Computed values

DFT-r2SCAN run on Mn2Fe3 (space group Cmme), (001) surface finished: surface energy σ = 1.92 J m⁻²
DFT-HSE06 run on monoclinic MnBAs2O8 (space group C2, No. 5) (remark: the magnetic order is undecided) finished: net spin moment = 0.00 μ_B/atom
DFT-r2SCAN run on orthorhombic MnCo5Al6 (space group Cmmm, No. 65), (100) facet finished: vacuum work function = 4.80 eV
r2SCAN+rVV10 run on SiTeSe (space group P21/m), (100) surface finished: surface energy σ = 0.14 J m⁻²
r2SCAN+rVV10 run on orthorhombic Al2CO (space group Pbca, No. 61), NSP calculation finished: crystallographic density Dx = 2.84 g/cm3, cohesive energy (E_coh) = 6.05 eV per atom [measured: Al2CO (wurtzite, P63mc): density 3.09 g/cm³ (X-ray density)]
DFT-r2SCAN run on hexagonal FeCo4Ir (space group P-6m2, No. 187) (remark: the magnetic order is undecided) finished: net spin moment = 0.00 μ_B/atom
DFT-r2SCAN run on orthorhombic CaFeIn3O4 (space group Pmmn, No. 59) finished: V/N = 14.7 Å³/atom
DFT-HSE06 run on Y2Ru2O7 (space group Fd-3m) finished: calculated minimum direct band gap = 1.79 eV
DFT-r2SCAN run on rhombohedral Mn2AlC (space group R-3m, No. 166) finished: max. atomic moment = 2.30 μ_B, saturation magnetization = 0.00 T, magnitude of the spin polarisation of the Fermi-level density of states = 0.00 %, energy gain of the FM state over the most stable alternative spin configuration = -86 meV per magnetic atom
DFT-r2SCAN run on orthorhombic NaIn3 (space group Pnma, No. 62) finished: crystallographic density Dx = 5.72 g/cm3, energy relative to competing phases = -4 meV/atom, cohesive energy (E_coh) = 2.26 eV per atom, DOS at the Fermi level = 0.33 per eV per atom
DFT-r2SCAN run on triclinic SrMo2O4 (space group P-1, No. 2) finished: E_form = -2.32 eV per atom
DFT-r2SCAN run on triclinic Ca3MoO5 (space group P-1, No. 2) finished: V/N = 13.6 Å³/atom
AFQMC on the volume (against r2SCAN) run on rhombohedral BeWN2 (space group R3m, No. 160) finished: AFQMC volume correction = -0.5 %
r2SCAN+rVV10 run on monoclinic YBiCo2Se5 (space group Pm, No. 6) finished: E_form = -0.81 eV per atom
r2SCAN+rVV10 run on PdIn2Se4 (space group P-3m1) finished: crystallographic density Dx = 5.88 g/cm3, energy relative to competing phases = 67 meV/atom, cohesive energy (E_coh) = 3.46 eV per atom, DOS at the Fermi level = 0.29 per eV per atom
DFT-r2SCAN run on orthorhombic SrCaSi (space group Pnma, No. 62) finished: V/N = 33.7 Å³/atom [measured: volume 30.63 Å³/atom (diffraction)]
G0W0@r2SCAN (with r2SCAN's spin-orbit coupling added) run on trigonal SrBi2O6 (space group P-31m, No. 162) finished: calculated direct bandgap Eg,dir (G0W0 with SOC) = 3.33 eV, calculated ΔEg (direct minus fundamental, SOC-corrected G0W0) = 0.21 eV
DFT-r2SCAN run on rhombohedral MgTaO (space group R-3m, No. 166) finished: E_form = -1.70 eV per atom
DFT-r2SCAN run on tetragonal WTcO4 (space group I4_1md, No. 109) finished: E_form = -1.93 eV per atom
r2SCAN+rVV10 run on monoclinic GaAl2MoTe6 (space group C2, No. 5) finished: crystallographic density Dx = 4.99 g/cm3, energy relative to competing phases = 102 meV/atom, cohesive energy (E_coh) = 3.49 eV per atom
r2SCAN+U run on triclinic DyNiPtO4 (space group P-1, No. 2) (remark: 4f moments left out; the magnetic order is undecided) finished: max. atomic moment = 1.09 μ_B, saturation magnetization = 0.07 T, magnitude of the spin polarisation of the Fermi-level density of states = 23 %
DFT-r2SCAN run on MnMoO4 (space group Pnma) finished: energy of the lowest non-altermagnetic order relative to the lowest altermagnetic order = -2.8 meV per magnetic atom
DFT-r2SCAN run on ZnFe2S4 (space group Ama2) finished: shear modulus = 21 GPa, Young modulus = 54 GPa
r2SCAN+rVV10 run on orthorhombic Sc2Te3 (space group Immm, No. 71), NSP calculation finished: V/N = 30.0 Å³/atom [measured: Sc2Te3 (Fddd): volume 29.41 Å³/atom (298 K, diffraction)]
r2SCAN+rVV10 run on triclinic TiPt3Sb5 (space group P1, No. 1) finished: net spin moment = 0.00 μ_B/atom
r2SCAN+U+rVV10 run on trigonal Ni2SnO5 (space group P-3m1, No. 164) finished: E_form = -1.04 eV per atom
r2SCAN+U run on cubic NaCu3Mg2Ru2O12 (space group Pn-3, No. 201) finished: calculated minimum direct band gap = 0.11 eV
DFT-r2SCAN run on monoclinic AgHf2BO6 (space group P2_1/c, No. 14) finished: V/N = 11.7 Å³/atom
DFT-HSE06 run on SrO (space group P63/mmc) finished: calculated minimum direct band gap = 4.53 eV [measured: SrO (Fm-3m): smallest direct gap 5.79 eV (at X, at an unstated temperature, by optical measurements, on a single crystal)]
DFT-r2SCAN run on orthorhombic RbBeSb (space group Cmce, No. 64) finished: calculated minimum direct band gap = 1.01 eV
DFT-r2SCAN run on monoclinic SrCuAsF7 (space group Pc, No. 7) finished: crystallographic density Dx = 4.28 g/cm3, energy relative to competing phases = 25 meV/atom, cohesive energy (E_coh) = 4.19 eV per atom
DFT-r2SCAN run on IrV2O6 (space group P42/mnm) finished: V/N = 10.0 Å³/atom